{"compound": "Sr3Ni7N4", "space_group": "Immm, #71", "method": "r2SCAN meta-GGA", "average volume per atom [Å3/atom]": 15.8}
{"compound": "Co2ZnSi", "space_group": "Fm-3m, #225", "method": "r2SCAN meta-GGA", "average volume per atom [Å3/atom]": 10.8}
{"compound": "CaAl2O(BO3)2", "space_group": "R-3c, #167", "method": "r2SCANh", "average volume per atom [Å3/atom]": 13.0}
{"compound": "phosphorus pentoxide", "space_group": "Fdd2, #43", "experiment": "volume = 12.45 Å³/atom (diffraction)", "method": "r2SCAN meta-GGA", "average volume per atom [Å3/atom]": 12.7}
{"compound": "LuSnSbO6", "space_group": "P312", "method": "r2SCAN meta-GGA", "average volume per atom [Å3/atom]": 12.2}
{"compound": "ScNi2Ge3", "space_group": "I4/mmm, #139", "method": "DFT (PBEsol)", "average volume per atom [Å3/atom]": 15.3}
{"compound": "Ca2NdFeO6", "space_group": "Pc, #7", "method": "r2SCAN meta-GGA", "average volume per atom [Å3/atom]": 12.3}
{"compound": "strontium tellurite", "space_group": "P2_1/m, #11", "experiment": "SrTeO3 (C2): volume = 17.89 Å³/atom (295 K, diffraction)", "method": "r2SCAN meta-GGA", "average volume per atom [Å3/atom]": 16.6}
{"compound": "Fe5Ni2", "space_group": "C2/m, #12", "method": "DFT (PBEsol)", "average volume per atom [Å3/atom]": 10.4}
{"compound": "Ti2SnO6", "space_group": "P42/mnm", "method": "r2SCAN+U+rVV10", "average volume per atom [Å3/atom]": 10.9}
{"compound": "NaPtAlO4", "space_group": "Imma", "method": "r2SCAN+rVV10", "average volume per atom [Å3/atom]": 10.6}
{"compound": "SrSiN2", "space_group": "P2_1/c, #14", "experiment": "volume = 13.71 Å³/atom (150 K, diffraction)", "method": "r2SCAN+rVV10", "average volume per atom [Å3/atom]": 13.6}
{"compound": "LiTa3O8", "space_group": "Pma2, #28", "system": "without spin polarization", "experiment": "LiTa3O8 (C2/c): volume = 11.41 Å³/atom (diffraction)", "method": "r2SCANh", "average volume per atom [Å3/atom]": 12.2}
{"compound": "AgCuIn2S4", "space_group": "I-42m, #121", "method": "HSE06 hybrid DFT", "average volume per atom [Å3/atom]": 23.0}
{"compound": "TiV3O9", "space_group": "P2_1, #4", "method": "r2SCAN+U", "average volume per atom [Å3/atom]": 12.2}
{"compound": "Ba2HCl2F", "space_group": "P4/nmm", "method": "r2SCAN meta-GGA", "average volume per atom [Å3/atom]": 23.4}